Computed values

Formula	Symmetry	Case	Method	Remark	Result	experiment
zinc-blende-type Al₀.₈₃Sc₀.₁₇N alloyed with Gd at a cation fraction of 8.33%	-	stress-free, Al₃₆Sc₈Gd₄N₄₈ SQS supercell, one configuration	DFT-r2SCAN	not checked against measurements	unit-cell parameter a 4.532 Å	-
L12 Ni₃Ge	-	-	DFT-r2SCAN	-	a-axis lattice constant 3.532 Å	a = 3.57 Å (ordered Cu3Au type)
wurtzite Al₀.₈₃Sc₀.₁₇N with 12.5% La on the cation sublattice	-	stress-free, Al₃₄Sc₈La₆N₄₈ SQS supercell, one configuration	r2SCAN+rVV10	not checked against measurements	unit-cell parameter a 3.295 Å; lattice constant c 5.132 Å	-
rock-salt MgO with 4 Be for Mg in 16 formula units	-	lowest arrangement found, stress-free, space group Pmn21, pseudocubic axes a ≤ b ≤ c	DFT-PBEsol	not checked against measurements	cell parameter a 4.188 Å; lattice constant b 4.188 Å; lattice parameter c 4.189 Å; Vf.u. 18.37 Å^3; maximum absolute deviation of the lattice angles α, β, γ from 90° 0.6 degrees	-
layered hexagonal (held flat) AlN with Yb on 8.33% of the cation sites	-	stress-free, one quasi-random Al44Yb4N48 cell	DFT (LDA)	not checked against measurements	unit-cell parameter a 3.328 Å; lattice constant c 4.181 Å	-
sphalerite-type Al₀.₆₇Sc₀.₃₃N with 8.33% Ca occupancy of the cation sites and 8.33% O occupancy of the anion sites	-	stress-free, Al₂₈Sc₁₆Ca₄N₄₄O₄ SQS supercell, one configuration	r2SCAN+rVV10	not checked against measurements	unit-cell parameter a 4.592 Å	-
Co2Si-type Ni₂Ge	-	lattice constants ordered as b < a < c	DFT-r2SCAN	-	a-axis lattice constant 5.093 Å; lattice constant b 3.788 Å; lattice parameter c 7.186 Å	-
YCo₂B₂	No. 139	-	RPBE	-	a-axis lattice constant 3.5703 Å; lattice parameter c 9.5142 Å	a = 3.56 Å (298 K)
polar o-ZrO₂ with 3.12% of the cations replaced by Sr and 1.56% of the O sites left vacant as compensation	-	(111) film, -2% epitaxial strain, one Zr₃₁SrO₆₃ SQS supercell	DFT (LDA)	not checked against measurements	unit-cell parameter a 5.180 Å; b 4.987 Å; lattice constant c 5.020 Å	-
polar o-Hf₀.₇₅Zr₀.₂₅O₂ with 12.5% of the cations replaced by La and 3.12% of the O sites left vacant as compensation	-	stress-free, Hf₂₁Zr₇La₄O₆₂ SQS supercell, one configuration	DFT-r2SCAN	not checked against measurements	unit-cell parameter a 5.297 Å; b 5.114 Å; lattice constant c 5.167 Å	-
rock salt GaN with Nd on 4.17% of the cation sites	-	stress-free, one quasi-random Ga46Nd2N48 cell	DFT-r2SCAN	not checked against measurements	unit-cell parameter a 4.277 Å	-
SrNiIn₄	No. 63	cell edges ordered a < c < b	DFT-r2SCAN	-	a-axis lattice constant 4.486 Å; lattice constant b 17.152 Å; lattice parameter c 7.331 Å	-
wurtzite Ga₀.₇₅Sc₀.₂₅N with 4.17% Lu on the cation sublattice	-	stress-free, Ga₃₄Sc₁₂Lu₂N₄₈ SQS supercell, one configuration	DFT-r2SCAN	not checked against measurements	unit-cell parameter a 3.297 Å; lattice constant c 5.215 Å	-
zinc-blende-type AlN alloyed with In at a cation fraction of 4.17%	-	stress-free, Al₄₆In₂N₄₈ SQS supercell, one configuration	DFT-PBEsol	not checked against measurements	unit-cell parameter a 4.401 Å	-
TiO₂ in its rutile form	-	(100) film at -1% biaxial strain, space group Pnnm, the ideal rutile cell's axes	DFT (LDA)	not checked against measurements	cell parameter a 4.611 Å; lattice constant b 4.506 Å; lattice parameter c 2.890 Å; Vf.u. 30.02 Å^3	-
rock salt GaN with Ca on 12.5% of the cation sites and Ti on 12.5% of the cation sites	-	stress-free, one quasi-random Ga36Ca6Ti6N48 cell	DFT (LDA)	not checked against measurements	unit-cell parameter a 4.360 Å	-
wurtzite Al0.75Sc0.25N with La on 8.33% of the cation sites	-	(0001) film at -2% biaxial strain, one quasi-random Al32Sc12La4N48 cell	DFT-r2SCAN	not checked against measurements	unit-cell parameter a 3.230 Å; lattice constant c 5.205 Å	-
halite-type GaN with lutetium replacing 41.7% of the host cations	-	stress-free, Ga₂₈Lu₂₀N₄₈ SQS supercell, one configuration	r2SCAN+rVV10	not checked against measurements	unit-cell parameter a 4.501 Å	-
Ca and Ge co-doped wurtzite AlN (8.33% and 8.33% of cation sites, respectively)	-	stress-free, Al₄₀Ca₄Ge₄N₄₈ SQS supercell, one configuration	DFT-HSE06	not checked against measurements	unit-cell parameter a 3.158 Å; lattice constant c 5.057 Å	-
anatase TiO2 with 1 Y for Ti and 1 Sb for Ti in 8 formula units	-	lowest arrangement found, stress-free, space group P1, the ideal anatase cell's axes a ≤ b	DFT-PBEsol	not checked against measurements	cell parameter a 3.789 Å; lattice constant b 3.841 Å; lattice parameter c 10.115 Å; Vf.u. 36.81 Å^3; maximum absolute deviation of the lattice angles α, β, γ from 90° 0.4 degrees	-
Ti-site co-substituted SrTiO₃ perovskite (1 Sc + 1 Ta, 4-f.u. cell)	-	stress-free P1 cell, most stable ordering found, pseudocubic frame with a ≤ b ≤ c	r2SCAN+rVV10	not checked against measurements; its symmetry isn't settled	cell parameter a 3.948 Å; lattice constant b 3.948 Å; lattice parameter c 3.983 Å; Vf.u. 62.08 Å^3; avg. ∠M–X–M (X = anion linking MX₆ octahedra) 168.0 degrees; maximum absolute deviation of the lattice angles α, β, γ from 90° 0.1 degrees	-
SrTiO₃ in its perovskite form	-	(001) film clamped to the lattice of SrIrO3, space group Ima2, pseudocubic axes a ≤ b	r2SCAN+rVV10	not checked against measurements	cell parameter a 3.934 Å; lattice constant b 3.934 Å; lattice parameter c 3.869 Å; Vf.u. 59.87 Å^3; avg. ∠M–X–M (X = anion linking MX₆ octahedra) 171.5 degrees	-
perovskite CaTiO3 with 7 Hf for Ti in 8 formula units	-	one quasi-random cell, stress-free, space group P-1, pseudocubic axes a ≤ b ≤ c	DFT-PBEsol	not checked against measurements	cell parameter a 3.949 Å; lattice constant b 3.957 Å; lattice parameter c 3.959 Å; Vf.u. 61.83 Å^3; avg. ∠M–X–M (X = anion linking MX₆ octahedra) 146.6 degrees; maximum absolute deviation of the lattice angles α, β, γ from 90° 1.9 degrees	-
ZrO₂ (polar orthorhombic, Pca2_1) with Sc on 6.25% of cation sites and O-site vacancies of which 1.56% of O sites are compensating and 3.12% uncompensated	-	stress-free, Zr₃₀Sc₂O₆₁ SQS supercell, one configuration	DFT-PBEsol	not checked against measurements	unit-cell parameter a 5.244 Å; b 5.047 Å; lattice constant c 5.065 Å	-
wurtzite-type GaN	-	(0001)-oriented film, +2% biaxial strain	DFT-PBEsol	not checked against measurements	unit-cell parameter a 3.246 Å; lattice constant c 5.136 Å	-
Li₂MgIn	No. 225	-	DFT-PBEsol	-	a-axis lattice constant 6.635 Å	-
SrAg₄Sb₂	No. 166	-	DFT-r2SCAN	-	a (hexagonal axes) 4.752 Å; c_hex 25.328 Å	-
polar o-HfO₂ with 6.25% of the cations replaced by Sc and 1.56% of the O sites left vacant as compensation	-	(001) film, 0% epitaxial strain, one Hf₃₀Sc₂O₆₃ SQS supercell	DFT-r2SCAN	not checked against measurements	unit-cell parameter a 5.240 Å; b 5.030 Å; lattice constant c 5.070 Å	-
AlN (wurtzite), Zr content 12.5% of cation sites, compensating cation vacancies 4.17% of cation sites	-	stress-free, Al₄₀Zr₆N₄₈ SQS supercell, one configuration	r2SCAN+rVV10	not checked against measurements	unit-cell parameter a 3.183 Å; lattice constant c 4.966 Å	-
rutile TiO2 with 1 Sn for Ti in 8 formula units	-	(110) film clamped to the lattice of SnO2, space group Cm, the ideal rutile cell's axes a ≤ b	DFT-PBEsol	not checked against measurements	cell parameter a 4.615 Å; lattice constant b 4.615 Å; lattice parameter c 3.211 Å; Vf.u. 34.11 Å^3; maximum absolute deviation of the lattice angles α, β, γ from 90° 4.2 degrees	-
CaRu₂P₂	No. 139	-	DFT-r2SCAN	-	a-axis lattice constant 4.045 Å; lattice parameter c 9.860 Å	a = 4.044 Å (122-type tetragonal, powder XRD)
wurtzite GaN with Mg on 25% of the cation sites and Sn on 25% of the cation sites	-	stress-free, one quasi-random Ga24Mg12Sn12N48 cell	r2SCAN+rVV10	not checked against measurements	unit-cell parameter a 3.301 Å; lattice constant c 5.317 Å	-